DFT results

cubic Laves phase PbAu2; DFT (r2SCAN); plasma frequency: 2.55 eV; rms Fermi velocity: 5.49 ×10⁵ m/s; resistivity times mean free path: 44.0 ×10⁻¹⁶ Ω m² [observed: plasma energy = 3.9 eV (single crystal, reflectivity)]
GaRh3La4 in Pmm2; DFT (r2SCAN); plasma frequency: 3.02 eV; rms Fermi velocity: 3.87 ×10⁵ m/s; resistivity times mean free path: 22.3 ×10⁻¹⁶ Ω m²; lowest plasma frequency: 2.26 eV; highest plasma frequency: 3.34 eV; resistivity times mean free path along best axis: 17.9 ×10⁻¹⁶ Ω m²
Rh2IrPt in Pmmm; DFT (r2SCAN); plasma frequency: 7.92 eV; rms Fermi velocity: 5.61 ×10⁵ m/s; resistivity times mean free path: 4.72 ×10⁻¹⁶ Ω m²; lowest plasma frequency: 7.21 eV; highest plasma frequency: 8.40 eV; resistivity times mean free path along best axis: 4.40 ×10⁻¹⁶ Ω m²
SnAuHo in P63mc; DFT (r2SCAN); plasma frequency: 1.69 eV; rms Fermi velocity: 4.62 ×10⁵ m/s; resistivity times mean free path: 102 ×10⁻¹⁶ Ω m²; lowest plasma frequency: 1.11 eV; highest plasma frequency: 1.92 eV; resistivity times mean free path along best axis: 84.8 ×10⁻¹⁶ Ω m²
InAg12Mg3 in P4/mmm; DFT (r2SCAN); plasma frequency: 7.64 eV; rms Fermi velocity: 12.0 ×10⁵ m/s; resistivity times mean free path: 10.5 ×10⁻¹⁶ Ω m²; lowest plasma frequency: 7.17 eV; highest plasma frequency: 7.87 eV; resistivity times mean free path along best axis: 9.90 ×10⁻¹⁶ Ω m²
Zn4RhNi in C2/m; DFT (r2SCAN); plasma frequency: 6.12 eV; rms Fermi velocity: 7.57 ×10⁵ m/s; resistivity times mean free path: 10.4 ×10⁻¹⁶ Ω m²; lowest plasma frequency: 4.42 eV; highest plasma frequency: 7.07 eV; resistivity times mean free path along best axis: 8.37 ×10⁻¹⁶ Ω m²
Au3Cu8Sc in P3m1; DFT (r2SCAN); plasma frequency: 4.27 eV; rms Fermi velocity: 5.36 ×10⁵ m/s; resistivity times mean free path: 16.2 ×10⁻¹⁶ Ω m²; lowest plasma frequency: 4.02 eV; highest plasma frequency: 4.73 eV; resistivity times mean free path along best axis: 14.5 ×10⁻¹⁶ Ω m²
Ga4IrRu3 in Pmmm; DFT (r2SCAN); plasma frequency: 6.32 eV; rms Fermi velocity: 5.34 ×10⁵ m/s; resistivity times mean free path: 8.37 ×10⁻¹⁶ Ω m²; lowest plasma frequency: 5.60 eV; highest plasma frequency: 6.73 eV; resistivity times mean free path along best axis: 6.67 ×10⁻¹⁶ Ω m²
Al7Zn4Ag in P-3m1; DFT (r2SCAN); plasma frequency: 8.40 eV; rms Fermi velocity: 11.4 ×10⁵ m/s; resistivity times mean free path: 8.69 ×10⁻¹⁶ Ω m²; lowest plasma frequency: 7.75 eV; highest plasma frequency: 8.71 eV; resistivity times mean free path along best axis: 8.06 ×10⁻¹⁶ Ω m²
Al4Au3Ca2Ge2 in Cmmm; DFT (r2SCAN); plasma frequency: 5.09 eV; rms Fermi velocity: 8.24 ×10⁵ m/s; resistivity times mean free path: 15.9 ×10⁻¹⁶ Ω m²; lowest plasma frequency: 3.59 eV; highest plasma frequency: 5.89 eV; resistivity times mean free path along best axis: 12.2 ×10⁻¹⁶ Ω m²
CoTi3 in Pnma; DFT (r2SCAN); plasma frequency: 2.01 eV; rms Fermi velocity: 1.54 ×10⁵ m/s; resistivity times mean free path: 20.1 ×10⁻¹⁶ Ω m²; lowest plasma frequency: 1.82 eV; highest plasma frequency: 2.22 eV; resistivity times mean free path along best axis: 16.7 ×10⁻¹⁶ Ω m²
AlCo5Sc2B2 in P4/mbm; DFT (r2SCAN); plasma frequency: 1.69 eV; rms Fermi velocity: 2.32 ×10⁵ m/s; resistivity times mean free path: 42.7 ×10⁻¹⁶ Ω m²; lowest plasma frequency: 1.20 eV; highest plasma frequency: 2.40 eV; resistivity times mean free path along best axis: 23.0 ×10⁻¹⁶ Ω m²
BiPdLa in P63/mmc; r2SCAN+rVV10; plasma frequency: 0.99 eV; rms Fermi velocity: 2.90 ×10⁵ m/s; resistivity times mean free path: 181 ×10⁻¹⁶ Ω m²; lowest plasma frequency: 0.60 eV; highest plasma frequency: 1.13 eV; resistivity times mean free path along best axis: 144 ×10⁻¹⁶ Ω m²
RuMn4W in F-43m; DFT (r2SCAN); plasma frequency: 2.53 eV; rms Fermi velocity: 1.92 ×10⁵ m/s; resistivity times mean free path: 16.3 ×10⁻¹⁶ Ω m²
Ni2PtZn in P4/mmm; DFT (r2SCAN); plasma frequency: 5.88 eV; rms Fermi velocity: 5.07 ×10⁵ m/s; resistivity times mean free path: 8.78 ×10⁻¹⁶ Ω m²; lowest plasma frequency: 5.45 eV; highest plasma frequency: 6.08 eV; resistivity times mean free path along best axis: 8.42 ×10⁻¹⁶ Ω m²
Hf2C in Pnma; DFT (r2SCAN); plasma frequency: 3.36 eV; rms Fermi velocity: 3.64 ×10⁵ m/s; resistivity times mean free path: 17.0 ×10⁻¹⁶ Ω m²; lowest plasma frequency: 2.71 eV; highest plasma frequency: 4.36 eV; resistivity times mean free path along best axis: 10.4 ×10⁻¹⁶ Ω m²
CoFe4Zr5 in P4/mmm; DFT (r2SCAN); plasma frequency: 3.27 eV; rms Fermi velocity: 3.65 ×10⁵ m/s; resistivity times mean free path: 18.1 ×10⁻¹⁶ Ω m²; lowest plasma frequency: 2.89 eV; highest plasma frequency: 3.45 eV; resistivity times mean free path along best axis: 16.0 ×10⁻¹⁶ Ω m²
Ca2SrSi6 in C2/m; DFT (r2SCAN); plasma frequency: 2.94 eV; rms Fermi velocity: 6.77 ×10⁵ m/s; resistivity times mean free path: 40.1 ×10⁻¹⁶ Ω m²; lowest plasma frequency: 2.36 eV; highest plasma frequency: 3.19 eV; resistivity times mean free path along best axis: 34.2 ×10⁻¹⁶ Ω m²
RhWTaTi in F-43m; DFT (r2SCAN); plasma frequency: 3.18 eV; rms Fermi velocity: 4.47 ×10⁵ m/s; resistivity times mean free path: 23.3 ×10⁻¹⁶ Ω m²
IrNi3La3 in Cmcm; DFT (r2SCAN); plasma frequency: 2.34 eV; rms Fermi velocity: 2.43 ×10⁵ m/s; resistivity times mean free path: 24.4 ×10⁻¹⁶ Ω m²; lowest plasma frequency: 1.99 eV; highest plasma frequency: 2.68 eV; resistivity times mean free path along best axis: 20.1 ×10⁻¹⁶ Ω m²
LaAgZn in C2/m; DFT (r2SCAN); plasma frequency: 3.63 eV; rms Fermi velocity: 4.09 ×10⁵ m/s; resistivity times mean free path: 17.6 ×10⁻¹⁶ Ω m²; lowest plasma frequency: 3.04 eV; highest plasma frequency: 3.99 eV; resistivity times mean free path along best axis: 16.2 ×10⁻¹⁶ Ω m²
Zn4AuPt3Ba2 in P-4m2; DFT (r2SCAN); plasma frequency: 3.96 eV; rms Fermi velocity: 6.33 ×10⁵ m/s; resistivity times mean free path: 21.1 ×10⁻¹⁶ Ω m²; lowest plasma frequency: 2.75 eV; highest plasma frequency: 4.44 eV; resistivity times mean free path along best axis: 17.0 ×10⁻¹⁶ Ω m²
AlZn6AgSr2 in C2/m; DFT (r2SCAN); plasma frequency: 3.68 eV; rms Fermi velocity: 4.90 ×10⁵ m/s; resistivity times mean free path: 19.8 ×10⁻¹⁶ Ω m²; lowest plasma frequency: 2.62 eV; highest plasma frequency: 4.64 eV; resistivity times mean free path along best axis: 13.7 ×10⁻¹⁶ Ω m²
CaNiPt3B in Cmmm; DFT (r2SCAN); plasma frequency: 2.90 eV; rms Fermi velocity: 3.23 ×10⁵ m/s; resistivity times mean free path: 22.1 ×10⁻¹⁶ Ω m²; lowest plasma frequency: 2.76 eV; highest plasma frequency: 3.03 eV; resistivity times mean free path along best axis: 19.7 ×10⁻¹⁶ Ω m²